DFT results

## V6InGe in Pm-3
DFT-r2SCAN results
interband imaginary permittivity ε″ at 0.5 eV: 63
interband imaginary permittivity ε″ at 0.75 eV: 50
interband imaginary permittivity ε″ at 1 eV: 39
interband imaginary permittivity ε″ at 1.25 eV: 36
interband imaginary permittivity ε″ at 1.5 eV: 27
interband imaginary permittivity ε″ at 2 eV: 27

## CoZn in #123
DFT-r2SCAN results
ρ: 8.56 g/cm^3

## TaCrPd6 in P4/mmm
DFT-r2SCAN results
mean atoms-in-molecules (AIM) charge on Ta: 1.65 e
mean atoms-in-molecules (AIM) charge on Cr: 0.94 e
mean atoms-in-molecules (AIM) charge on Pd: -0.43 e

## Ni3Cu in Pm-3m
DFT-r2SCAN results
CIE 1976 lightness: 84
CIELAB a*: 2
yellowness (b*): 4
CIE 1976 a,b chroma: 4

## Cs2KYCl6 in #14
r²SCAN + spin-orbit coupling results
r2SCAN-calculated gap including spin-orbit effects: 5.82 eV

## CuPdSe4 in P2/c
DFT-r2SCAN results
copper electric field gradient (V_zz): -0.96 ×10²¹ V/m²
Cu quadrupolar asymmetry parameter η_Q: 0.78
modulus of the copper nuclear quadrupole coupling e²Qq/h: 5.09 MHz
highest nuclear quadrupole resonance frequency of copper: 2.79 MHz

## CsClO4 in #62
r²SCAN shifted to the HSE06 gap results
energy at which direct absorption first reaches 1 per micrometre: 8.68 eV
calculated absorption threshold measured from the band-gap energy: 0.94 eV
energy at which direct absorption first reaches 10 per micrometre: 8.85 eV
direct contribution to the absorption coefficient at 589 nm: 0.00 per μm
ideal solar conversion efficiency of a 0.5 micron thick PV cell without phonon-assisted absorption: 0.0 %

## C6H16GaNO in #4
r²SCAN+rVV10 results
average volume per atom: 8.4 Å³ per atom
observed: volume 9.05 Å³/atom (153 K, diffraction)

## C5H3NO5 in C2/c
r²SCAN+rVV10 results
energy above the ground-state hull: 466 meV atom⁻¹
E_coh per atom: 5.04 eV per atom
ρ: 1.79 g/cm^3

## Fe5Zn2Ga in I4/mmm
DFT-r2SCAN results
net magnetization: 1.59 μ_B/atom

## Ti4ZnAl11 in #99
DFT-r2SCAN results
interband imaginary permittivity ε″ at 0.5 eV: 31
interband imaginary permittivity ε″ at 0.75 eV: 33
interband imaginary permittivity ε″ at 1 eV: 32
interband imaginary permittivity ε″ at 1.25 eV: 26
interband imaginary permittivity ε″ at 1.5 eV: 27
interband imaginary permittivity ε″ at 2 eV: 27

## Y2AgF7 in #166
DFT-r2SCAN results
⟨V_Bader⟩(Ag): 19.6 Å³
⟨V_Bader⟩(Y): 11.9 Å³
⟨V_Bader⟩(F): 14.6 Å³

## Eu(NH3)2Br2 in #12
r²SCAN+rVV10 results
average volume per atom: 16.5 Å³ per atom

## BiMnSe2I in C2/m
r²SCAN+rVV10 results
net magnetization: 0.00 μ_B/atom

## LiAg3Mn2O6 in #12
r²SCAN+U shifted to the HSE06 gap results
refractive index n for 589 nm light polarised normal to (001): 2.91
index of refraction along a at a wavelength of 589 nm: 3.06
index of refraction for b-polarized light (589 nm): 3.07

## CaPd2Zn2 in I4/mmm
DFT-r2SCAN results
compression modulus: 89 GPa

## Ca3IrO6 in #14
DFT-r2SCAN results
single-crystal elastic constant C46: 6.2 GPa

## La8Ir3PtTe4 in #166
r²SCAN+rVV10 results
shear modulus: 28.4 GPa
Young's modulus of elasticity: 74.8 GPa
ν: 0.32
ρ: 8.25 g/cm^3
modulus of hydrostatic compression: 67.9 GPa
universal elastic anisotropy (A_U): 0.44

## CsSnPS4 in Pnma
r²SCAN+rVV10 results
S 3p orbital occupancy per atom: 4.6
sulfur 3p band centre (filled states only, valence band top at zero): -2.62 eV

## Hf3Fe8Si in R3m
DFT-r2SCAN results
saturation magnetic polarisation J_s: 1.11 T
spin polarization at E_F: -1 %

## Hf2Co2Pd in #127
DFT-r2SCAN results
size of the spin moment per cobalt atom with spin-orbit interaction included: 1.09 Bohr magnetons

## La7Pt2Ge2 in #44
DFT-r2SCAN results
DOS at E_F: 0.80 per eV per atom

## RbKBeI4 in #11
r²SCAN+rVV10 results
average volume per atom: 38.8 Å³ per atom

## Mg6AgGa2 in #12
DFT-r2SCAN results
average volume per atom: 19.6 Å³ per atom

## RhPSe in Pmn21
DFT-r2SCAN results
single-crystal elastic constant C11: 245 GPa
single-crystal elastic constant C12: 135 GPa
single-crystal elastic constant C13: 67.9 GPa
single-crystal elastic constant C22: 237 GPa
single-crystal elastic constant C23: 76.5 GPa
single-crystal elastic constant C33: 349 GPa

## MgCd2Br6 in #12
r²SCAN+rVV10 results
in-plane electron mass: 0.33 mₑ
density of states effective mass for electrons: 0.33 mₑ
conduction band effective density of states N_c at room temperature: 4.8e+18 per cm³
E_CB2 − E_CB1: 0.77 eV
effective mass of holes: 1.6 mₑ
in-plane m_h*: 1.9 mₑ

## Tl2AgCuS2 in #72
r²SCAN+rVV10 shifted to the HSE06 gap results
index of refraction along a at a wavelength of 589 nm: 3.65
index of refraction for b-polarized light (589 nm): 3.82
refractive index for 589 nm light polarised parallel to the c-axis: 4.01

## ZnSc6Se5 in #12
DFT-r2SCAN results
Zn 3d orbital occupancy per atom: 9.9
occupied Zn 3d band center relative to the Fermi level: -7.38 eV
Sc 3d orbital occupancy per atom: 2.0
occupied Sc 3d band center relative to the Fermi level: -2.79 eV
Se 4p orbital occupancy per atom: 4.8
occupied Se 4p band center relative to the Fermi level: -4.99 eV

## Pt6CuAl in #123
DFT-r2SCAN results
DOS at E_F: 0.95 per eV per atom

## Ru3Zn in #187
DFT-r2SCAN results
abs. cross section per particle volume (small sphere in water, 400–700 nm): 6.8 μm²/μm³
abs. cross section per particle volume (small sphere in water, 700–1350 nm): 2.3 μm²/μm³

## C11H15N3O7 in P-1
r²SCAN+rVV10 shifted to the HSE06 gap results
real part of the refractive index at 589 nm with the electric field 27° off the a axis: 1.51
RI at 589 nm (58° from the c axis): 1.96
n (λ = 589 nm, E at 30° to b): 2.10

## ScZrSe in #63
DFT-r2SCAN results
compression modulus: 89 GPa